Simulation summary

- RbSSe2Sn (P-1), Te at the S position, dopant: Te, 10%: RS-DDH computed largest gap near E_F 2.465 eV, computed HOMO-LUMO gap 2.465 eV
- Cu2Sb2S5, sheet: HSE06 hybrid DFT WF 6.31 eV
- Rh2Y2Zn (C2/c), (1 0 0) face, 14.3 Å slab: PET-OMat-S (machine-learned potential) specific surface energy 1.18 J m-2
- AlCaF6 (Fm-3m), (0 0 1) face, 8.1 Å slab: r²SCAN-L WF 9.37 eV
- BaScCuTe3 (Cmcm), Pb substituting for Ba, 1 in 6: WC computed largest gap near E_F 0.345 eV, computed HOMO-LUMO gap 0.345 eV
- BiIO2Ra (C2/c), F at the O position, 1-in-12 replacement: DFT (PBEsol) energy of substitution 0.00 eV
- Ag2Cu2O6Te, (010)-oriented film, slab thickness of about 9 Å, indexed in the ordered cell, Cu atoms nearest the surface replaced with Zn: BEEF-vdW largest atomic spin magnetic moment 0.552 μ_B
- Cu4As (I4/m), (110) surface, 4.1 Å film: r²SCAN+D3(BJ) computed band gap 0.00 eV
- N3Y2Zr2 (C2/m), (0 0 1) face, 11.1 Å slab: r2SCAN meta-GGA computed band gap 0.00 eV
- AlGa8Pd6 (R-3), (0001) face, 10.3 Å slab: r2SCAN meta-GGA average nearest-neighbor distance 2.533 Å, film thickness (nucleus to nucleus) 8.626 Å, minimum nearest-neighbour distance 2.496 Å
- MnP-type GeNi: MACE-MPA-0 (machine-learned potential) atomic volume 13.7 Å3/atom [measured: volume 13.40 Å³/atom (diffraction)]
- C3HfNbW (P3m1), Ti at the Hf position, 1-in-4 replacement: r2SCAN meta-GGA a 3.160 Å, lattice constant c 7.734 Å, average distance from the impurity site to the 6 nearest atoms 2.230 Å, relative variation of the volume per atom -1.126 %
- O4PtSn, Ge at the Sn position in a sheet, dopant: Ge, 16.7%: HSE06 hybrid DFT computed largest gap near E_F 3.817 eV, computed HOMO-LUMO gap 3.817 eV
- IrLa3Ni2Zn3 (P-62m): r2SCAN meta-GGA a 7.237 Å, lattice constant c 4.016 Å, crystallographic density D_x 8.409 g/cc, average nearest-neighbor distance 2.784 Å, minimum nearest-neighbour distance 2.620 Å
- Cd3Se2Te2Zn (R3m): HISS computed largest gap near E_F 1.437 eV, computed HOMO-LUMO gap 1.437 eV
- P2Pa (P4/nmm), neutral P-site vacancy (8-fold site), periodic cell with 24 atoms: r2SCAN meta-GGA average outward displacement of the defect's nearest neighbors 0.015 Å, maximum change in position of a host atom 0.061 Å
- Pd2AsTe (P-6m2): r²SCAN+SOC density of states within about 0.2 eV of the Fermi energy 0.529 states/eV per atom
- As4W5 (I4/m), (1 1 0) face, 6.8 Å slab: r2SCAN meta-GGA average nearest-neighbor distance 2.555 Å, film thickness (nucleus to nucleus) 4.885 Å, minimum nearest-neighbour distance 2.513 Å
- InLa6Zn (I4/mmm), (1 0 0) face, 13.2 Å slab: DFT (PBEsol) WF 3.08 eV
- P3SZr4 (R-3m), neutral P on the S site, 32-site supercell, all Δμ = 0 relative to the elemental phases: r2SCAN meta-GGA defect formation energy 0.25 eV
- AuCuNi3Sn2 (Cm): DFT (PBEsol) lowest optical-branch frequency at the BZ center (negative for an imaginary mode) 56.68 1/cm
- LaOPZn (P4/nmm), (1 0 0) face, 10.0 Å slab: DFT (PBEsol) computed lowest direct bandgap 1.060 eV [measured: bulk LaOPZn (P4/nmm): band gap 1.5 eV (approximate)]
- Ca2Zn3InGa4 (P-4m2), neutral H interstitial, 30-atom cell, from the pure elements: PET-OMAD-S (machine-learned potential) defect formation energy 0.30 eV
- PtRhSi2Y (Cmme), Ca at the Y position, 1-in-6 replacement: DFT (PBEsol) density of states within about 0.4 eV of the Fermi energy 0.349 states/eV per atom
- ordered AlP0.5As0.5 (R-3m), (11-20) face, 9.0 Å slab: DFT (PBEsol) specific surface energy 0.90 J m-2
- HfN2V (P4/mmm): r2SCAN meta-GGA (remark: doubtful: the cells may be in different spin or electronic states, so their differences needn't come from the stated change) mixing enthalpy with respect to Fm-3m HfN and Fm-3m VN 62.41 meV per atom
- Mg8Au3Bi2 (Cmmm), (010) surface, 21.9 Å film: DFT (PBEsol) density of states within about 0.2 eV of the Fermi energy 0.296 states/eV per atom
- Al2CNTa4 (P-3m1), (11-20) face, 6.0 Å slab: HSE06 hybrid DFT density of states within about 0.2 eV of the Fermi energy 0.468 states/eV per atom
- beta-NOTa (P21/c), (1 0 0) face, 9.8 Å slab: HSE06 hybrid DFT computed lowest direct bandgap 2.735 eV [measured: bulk NOTa (P21/c): smallest direct gap 2.67 eV (powder, optical)]
- AlN7Sc6 (C2/m), neutral N-site vacancy (site 4 of 4), periodic cell with 42 atoms: DFT (PBEsol) computed largest gap near E_F 0.403 eV, computed HOMO-LUMO gap 0.000 eV
- Cr2NbS6 (C2/m): r²SCAN+rVV10 avg. distance from S to its 3 NNs 2.400 Å
- PPtRu (F-43m): PET-MAD-S 1.6 (machine-learned potential) atomic volume 14.5 Å3/atom